DFT results

We ran DFT-PBEsol on Pt (space group R-3m, rhombohedral) and found that its cell volume per atom is 15.1 Å³ per atom. As measured, Pt (Fm-3m) has a volume of 15.08 Å³/atom (diffraction).
We ran DFT-r2SCAN on W4GeC2As (space group P-6m2) and found that its cell volume per atom is 13.4 Å³ per atom.
When 1T-TaS2 (space group P-3m1) is calculated with rev-vdW-DF2, the cell volume per atom is 19.1 Å³ per atom. Experiment gives TaS2 (Fmm2) a volume of 35.06 Å³/atom (diffraction).
When Pt2Si (space group P-62m) is calculated with DFT-r2SCAN, the cell volume per atom is 14.6 Å³ per atom. Measurements on Pt2Si (I4/mmm) find a volume of 15.49 Å³/atom (diffraction).
When W4Ta3Mo9 (space group Pm-3m) (+1.6% biaxial strain in the (110) plane) is calculated with EAM (force field), the cell volume per atom is 16.4 Å³ per atom.
We ran MS1 on Co2ZrSi2 (space group I4/mmm, tetragonal) and found that its cell volume per atom is 13.2 Å³ per atom.
When C34H42N6NiS4 (space group P-1, triclinic) is calculated with optB88-vdW+U, the cell volume per atom is 9.8 Å³ per atom. When it is measured, the volume is 10.96 Å³/atom (296 K, diffraction).
We ran HSE06+D3(BJ) on C24H12Cl4N4O2S8 (space group P-1) (at 0.5 GPa) and found that its cell volume per atom is 12.2 Å³ per atom. When C24H12Cl4N4O2S8 (P-1) at ambient pressure is measured, the volume is 13.26 Å³/atom (293 K, diffraction).